{"compound": "K3Au3Sb2", "space_group": "R-3m", "method": "HSE06", "calculated minimum direct energy gap [eV]": 1.42}
{"compound": "ScCuS2", "space_group": "P2/m", "measured": "ScCuS2 (P3m1): smallest direct gap 2.3 eV (optical absorption)", "method": "HSE06", "calculated minimum direct energy gap [eV]": 2.17}
{"compound": "Th2N2Te", "space_group": "I4/mmm", "method": "r²SCAN", "calculated minimum direct energy gap [eV]": 2.04}